Calculated properties

trigonal Cu₄SSeTe₂ (space group #156) | PBEsol (remark: without LO-TO splitting) | top optical phonon 283 cm-1
orthorhombic SrAs (space group #71) | PBEsol (remark: without LO-TO splitting) | top optical phonon 249 cm-1
rhombohedral Na₂PtI₆ (space group #148), +1.5% strain applied along the [112̄0] axis | rVV10 (remark: without LO-TO splitting) | top optical phonon 163 cm-1
rhombohedral B₂PSb (space group #160) | PBEsol (remark: without LO-TO splitting) | top optical phonon 777 cm-1
LuCoIrGe2 (space group I-4m2), -0.75% biaxial strain in the (001) plane | r²SCAN (remark: without LO-TO splitting) | top optical phonon 304 cm-1
trigonal BaBiAsO₆ (space group #149) | r²SCAN (remark: without LO-TO splitting) | top optical phonon 658 cm-1
triclinic NaS (space group #2), with the lattice vectors of NaSe | r²SCAN (remark: without LO-TO splitting) | top optical phonon 445 cm-1; vs measured: unstrained NaS (P63/mmc): highest zone-centre phonon 450 cm⁻¹ (powder, Raman)
K3RbGe2As4 (space group Cm), +2% uniaxial strain along [100], other dimensions held | r²SCAN (remark: without LO-TO splitting) | top optical phonon 269 cm-1
monoclinic Sn₃SiO₈ (space group #12) | r²SCAN (remark: without LO-TO splitting) | top optical phonon 806 cm-1
monoclinic InAl₄Sb₅ (space group #8) | HSE06 (remark: without LO-TO splitting) | top optical phonon 323 cm-1
tetragonal Pb₂GeTe₂F₂ (space group #115), with the lattice vectors of Ba₂GeTe₂F₂ | PBEsol+SOC (remark: without LO-TO splitting) | top optical phonon 183 cm-1
Ag2Te2Se (space group C2/m), +1.2% shear strain between [100] and [010] | r²SCAN (remark: without LO-TO splitting) | top optical phonon 188 cm-1
orthorhombic Ta₃In (space group #65) | PET-OMat-S (machine-learned potential) (remark: without LO-TO splitting) | top optical phonon 162 cm-1
orthorhombic Sr₂Pd₂Ag (space group #71), +0.75% [010]/[100] shear strain | r²SCAN (remark: without LO-TO splitting) | top optical phonon 158 cm-1
cubic BaCaNb₂O₆ (space group #225), at p = 7.5 GPa | PBEsol (remark: without LO-TO splitting) | top optical phonon 811 cm-1
trigonal CdHg₂Se₃ (space group #156) | r²SCAN (remark: without LO-TO splitting) | top optical phonon 182 cm-1